Task: estimate the r2SCAN+rVV10 result for Cd_Co in Ba₂CoPtO₆ (space group Fm-3m) (substitution level 1/4) (remark: not the ground state).
Answer: density of states N(E) averaged over approximately E_F ± 0.4 eV 0.415 states/eV per atom, spin polarisation in the vicinity of the Fermi level -83.31 %, total magnetic moment per cell 17 μB and largest atomic spin magnetic moment 2.940 μB

Task: estimate the OFR2 result for MgPdGa (space group P-6m2) (remark: doubtful).
Answer: density of states N(E) averaged over approximately E_F ± 0.4 eV 0.324 states/eV per atom

Q: What does MACE-MPA-0 (machine-learned potential) give for Ni₅Al (space group P-62m)?
A: The G_VRH is 68.85 GPa, the aggregate Young's modulus Y (VRH) is 182.8 GPa, the elastic stiffness constant C11 is 274.6 GPa, the elastic stiffness constant C12 is 148.0 GPa, the elastic stiffness constant C13 is 101.7 GPa and the elastic stiffness constant C33 is 336.0 GPa.

Task: estimate the WC result for Ga_Sn in SrSnF₆ (space group Fm-3m) (substitution level 1/4).
Answer: total magnetic moment per cell 1 μB and largest atomic spin magnetic moment 0.161 μB

Q: What does r²SCAN give for the (110) Au₃Cu₂ surface (space group I4/mmm) (film thickness 4.0 Å)?
A: The surface energy per unit area is 1.24 J m-2.
As measured, Cu0.4Au0.6 (alloy) has a mean surface energy of 0.91 J/m² (1123 K).

Q: What does HSE06 give for Hf_Zr (site 1 of 2) in Zr₃Ta₄C₇ (space group C2/m) (substitution level 1/9)?
A: The substitution energy E_sub is -0.05 eV.

Q: What does HSEsol give for a 2D sheet of NbFeS₅ (space group P2₁/m) (layer count 1) (remark: doubtful: the cells may be in different spin or electronic states, so their differences needn't come from the stated change)?
A: The net magnetic moment μ is 0.23 μ_B/atom.

Task: estimate the HSE06 result for the (100) CoVO₄ surface (space group C2/m) (film thickness 11.0 Å).
Answer: electron affinity 6.58 eV

Q: What does r²SCAN give for Fe₄As₄Te₃Se (space group P1)?
A: The enthalpy of mixing ΔH_mix from the P21/c end members FeAsTe and FeAsSe is 15.45 meV per atom.

Task: estimate the PBEsol+DMFT result for a neutral O vacancy (site 7 of 10) in TaNbV2O10 (space group P1) (28-atom cell).
Answer: maximum dynamically screened moment of a d shell in the paramagnetic state 0.987 μB and largest instantaneous d-shell moment m_inst 1.636 μB

Task: estimate the rev-vdW-DF2 result for neutral V_F (2-fold site) in PdHF₆ (space group C2/m) (32 atoms/cell).
Answer: density of states N(E) averaged over approximately E_F ± 0.4 eV 0.670 states/eV per atom

Task: estimate the r2SCAN+rVV10 result for Co_Mg in normal spinel magnesium aluminium oxide (substitution level 1/8) (remark: doubtful: it includes the strain energy of another functional's geometry).
Answer: substitution energy E_sub 3.73 eV

Q: What does DD-r2SCANH give for neutral P_In (site 1 of 3) in In₇GaP₈ (space group Fmm2) (32 atoms/cell) (remark: doubtful: the moment doesn't fit the electron count, so bands are partly filled on this k-mesh)?
A: The total magnetic moment per cell is 1 μB and the largest atomic spin magnetic moment is 0.129 μB.

Task: estimate the GAM result for the (110) CoNi₃Cu₂ surface (space group P4mm) (film thickness 3.5 Å) (remark: doubtful).
Answer: spin polarisation in the vicinity of the Fermi level -72.39 %

Q: What does r²SCAN give for the (11-20) CoNi₅ surface (space group P-6m2) (film thickness 6.1 Å)?
A: The net magnetic moment μ is 0.96 μ_B/atom.

Q: What does r²SCAN give for the (101) Mn₂NiAl₃ surface (space group P4/mmm) (film thickness 8.0 Å)?
A: The density of states N(E) averaged over approximately E_F ± 0.2 eV is 0.558 states/eV per atom, the spin polarisation in the vicinity of the Fermi level is -10.12 % and the largest atomic spin magnetic moment is 3.959 μB.

Task: estimate the AM05 result for Ru_Fe in MnFe₃ (space group P6₃/mmc) (substitution level 1/18) (remark: doubtful: it includes the strain energy of another functional's geometry).
Answer: substitution energy E_sub 0.31 eV

Task: estimate the PET-OMAD-S (machine-learned potential) result for ScHfZr₂ (space group Pnma).
Answer: frequency of the lowest Γ-point optical mode (negative values denote imaginary frequencies) 47.85 cm-1

Q: What does r2SCAN+D3(BJ)-ATM give for Hf₄ZrSe₆Te₄ (space group P3m1)?
A: The density of states N(E) averaged over approximately E_F ± 0.4 eV is 0.171 states/eV per atom.

Task: estimate the GGA-PBEsol result for the (100) Au₂Ag₃Cu₂ surface (space group Cmmm) (film thickness 10.2 Å).
Answer: surface energy per unit area 1.26 J m-2

Task: estimate the r2SCAN+D3(BJ) result for TiSn₂TaSe₈ (space group P2/m).
Answer: density 6.142 g/cm3, avg. NN distance r_NN 2.605 Å, lattice parameter a 6.090 Å, b 3.664 Å, c 13.30 Å and lattice angle β of the conventional cell 90.28 °

Task: estimate the HSE06 result for the (001) Ir₂Co surface (space group C2/m) (film thickness 12.0 Å) (remark: doubtful: the cells may be in different spin or electronic states, so their differences needn't come from the stated change).
Answer: net magnetic moment μ 0.80 μ_B/atom

Task: estimate the HSEsol result for the (010) surface of KHO (space group P21/c) (5.9 Å film).
Answer: E_vac − E_VBM 4.90 eV

Task: estimate the GGA-PBEsol result for a (110) film of LaCu2SnSb (about 9 Å thick ({100} on the underlying tetragonal axes), with Au for the outermost Cu).
Answer: avg. NN distance r_NN 2.687 Å, height difference Δz between the highest and lowest atoms 7.498 Å and distance from a substituent to the closest unsubstituted atom of the slab 2.717 Å

Q: What does PET-OMat-S (machine-learned potential) give for neutral V_P (next to 2 Ga and 2 In) in In₆Ga₂P₃As₅ (space group P1) (supercell size: 32 atoms, reference: pure elements)?
A: The E_f is 2.31 eV.

Q: What does OFR2 give for Au substituting for Ag in Ag2SiTe3 (space group Cm) (1 in 12)?
A: The calculated largest spacing between adjacent energy levels near the Fermi level is 0.475 eV and the calculated energy gap between occupied and unoccupied states is 0.475 eV.

Task: estimate the N12 result for Ge_Al (7-fold site) in YPd₄Al₃ (space group R-3m) (substitution level 1/12).
Answer: density of states N(E) averaged over approximately E_F ± 0.4 eV 0.446 states/eV per atom

Q: What does HSE06 give for Cs2TeI4 (space group I4/mmm)?
A: The calculated largest spacing between adjacent energy levels near the Fermi level is 2.425 eV and the calculated energy gap between occupied and unoccupied states is 2.425 eV.

Q: What does SevenNet-l3i5 (machine-learned potential) give for Al_Zn in CaZn₂Ga₃ (space group P6/mmm) (substitution level 1/12)?
A: The substitution energy E_sub is 0.05 eV.

Task: estimate the HSE06+SOC result for TlBr (space group P63/mmc).
Answer: calculated largest spacing between adjacent energy levels near the Fermi level 2.572 eV and calculated energy gap between occupied and unoccupied states 2.572 eV
In the lab, TlBr (Pm-3m) shows a band gap of 2.68 eV.

Task: estimate the optB86b-vdW result for neutral Krᵢ in Fr₂LiInCl₆ (space group Fm-3m) (supercell size: 40 atoms, reference: pure elements) (remark: doubtful: it includes the strain energy of another functional's geometry).
Answer: E_f 2.51 eV

Q: What does PET-MAD-S 1.6 (machine-learned potential) give for the (110) ZrTi₂Ru₃ surface (space group P4/mmm) (film thickness 6.6 Å)?
A: The surface energy per unit area is 2.62 J m-2.